compound & theory & largest spin moment on one atom [μB] & experimental value \\
\hline
olivine LiCoPO$_4$ & r²SCAN & 2.710 & ordered moment = 3.35 μB (olivine, for Co) \\